[r²SCAN] monoclinic aluminum niobate, uniaxial strain ε = +3% along [010] (remark: without LO-TO splitting): highest optical phonon frequency at Γ = 934 cm^-1
[PET-OMat-S (machine-learned potential)] MoPt8 (I4/mmm) (remark: without LO-TO splitting): highest optical phonon frequency at Γ = 177 cm^-1
[HSE06] AlZrZn2 (P4/mmm) (remark: without LO-TO splitting): highest optical phonon frequency at Γ = 243 cm^-1
[r²SCAN+D3(BJ)] Mg2Sc2S2Se3 (P-3m1), with the lattice vectors of Mg2Ga2S2Se3 (remark: without LO-TO splitting): highest optical phonon frequency at Γ = 503 cm^-1
[PET-OMAD-S+D3(BJ) (machine-learned potential)] rhombohedral bismuth selenide (remark: without LO-TO splitting): highest optical phonon frequency at Γ = 184 cm^-1; vs experiment: highest zone-centre phonon = 178 cm⁻¹ (at 4 K, by Raman scattering, on a single crystal)
[HSE06] LaGaCO (R-3m) (remark: without LO-TO splitting): highest optical phonon frequency at Γ = 659 cm^-1
[PET-OMAD-S (machine-learned potential)] Sr2PdPtPb6 (Amm2), with the lattice vectors of Sr2PdPtSn6 (remark: without LO-TO splitting): highest optical phonon frequency at Γ = 215 cm^-1
[HSE06+D3(BJ)] Ta2NbSnS8 (Pmm2) (remark: without LO-TO splitting): highest optical phonon frequency at Γ = 412 cm^-1
[HSE06+D3(BJ)] Ti2SnSe6 (P-3m1) (remark: without LO-TO splitting): highest optical phonon frequency at Γ = 325 cm^-1
[PBEsol] Ag4Hg (Immm) (remark: without LO-TO splitting): highest optical phonon frequency at Γ = 156 cm^-1
[BEEF-vdW] NiS (R-3m) (remark: without LO-TO splitting): highest optical phonon frequency at Γ = 321 cm^-1; vs experiment: NiS (R3m): highest zone-centre phonon = 370 cm⁻¹ (Raman)
[HSE06] TaRu2In (Fm-3m) (remark: without LO-TO splitting): highest optical phonon frequency at Γ = 241 cm^-1